Ti₂SiO₆ in C2, No. 5; GGA-PBE; computed minimum direct energy gap: 3.570 eV
Nb₂Mo₂SSe₇ in P3m1, No. 156, +1% biaxial strain in the (0001) plane, other dimensions held; PBE+D3(BJ); average distance from each atom to its closest neighbor: 2.546 angstrom; shortest Mo nearest-neighbour distance: 2.545 angstrom; longest Mo–neighbour distance in the first coordination sphere: 2.547 angstrom
MnCoAs in P4/nmm, No. 129; PET-OMat-S (machine-learned potential); lowest zone-center optical phonon frequency (negative if imaginary): 111.1 cm-1
Ge₂SiC in P6̄m2, No. 187; WC (remark: doubtful: it includes the strain energy of another functional's geometry); ΔH_f: 1.31 eV/atom
In₃GaSe₃S in P3m1, No. 156; revPBE+D3(BJ); direction-averaged hole mass m_h (harmonic mean): 0.191 mₑ
Ge₂SSe in P2₁/m, No. 11; GGA-PBEsol; direction-averaged hole mass m_h (harmonic mean): 0.465 mₑ
NaInPI in R3m, No. 160; PET-OMat-S (machine-learned potential); atomic volume: 28.6 A^3/atom
NbTa in P4/mmm, No. 123; GGA-PBE; atomic volume: 18.5 A^3/atom
TaWN₂ in P4/mmm, No. 123; optB88-vdW; near-Fermi-level density of states (DOS, window half-width ≈ 0.2 eV): 0.559 states/eV per atom
SnReS₄ in P3m1, No. 156, at 1.5 GPa; DFT-LDA; magnetic moment: 0.13 μ_B/atom
CdSnO₂ in Cmc2₁, No. 36, on the lattice of PbSnO2; r2SCAN+rVV10; computed minimum direct energy gap: 1.221 eV
Ta4NbC5 in P-6m2; GGA-PBEsol; bulk modulus K: 305 GPa
HfZrSi₂O₈ in I4̄m2, No. 119, +3% uniaxial strain along [001]; GGA-PBE; atomic volume: 11.2 A^3/atom
InGa₅P₃As₃ in Pm, No. 6, +1% uniaxial strain along [001]; GGA-PBEsol; atomic volume: 22.3 A^3/atom
wüstite (iron monoxide), +4.5% uniaxial strain along [111]; DFT-LDA; near-Fermi-level density of states (DOS, window half-width ≈ 0.2 eV): 0.873 states/eV per atom; mean Fermi velocity ⟨v_F⟩: 2.683 10⁵ m/s; spin polarization around the Fermi energy: -59.88 %; maximum site-projected spin moment: 3.480 μB [experiment: FeO (Fm-3m): ordered moment 4.03 μB (for Fe, for the composition Fe₀.₉₉O, at 8 K, by neutron diffraction, on a powder)]
Sn₂S₃Se in P3m1, No. 156, -0.5% biaxial strain in the (0001) plane; PBEsol+D3(BJ); atomic volume: 21.7 A^3/atom